Simulation summary

## LaSbO2Se (space group I4mm)
r2SCAN, of the electrons alone, at long wavelengths results
real part of the refractive index: 2.826
n_max − n_min: 0.201

## GeSi2N4 (space group Fd-3m)
r²SCAN results
crystallographic density Dx: 5.01 g cm⁻³
energy above the lowest-energy combination of other phases: 95 meV atom⁻¹
cohesive energy: 5.44 eV atom⁻¹

## YbAg4 (space group I4/m)
PBEsol, quasi-harmonic to first order results
mean linear thermal expansivity at 300 K calculated with the PBEsol functional: 20.6 ppm/K
Grüneisen γ (PBEsol, 300 K): 2.38
PBEsol thermal pressure coefficient at 300 K: 5.29 MPa/K

## cubic Li2S
r²SCAN results
ΔHf: -1.52 eV atom⁻¹
observed: formation enthalpy = -441.4 kJ/mol (298 K)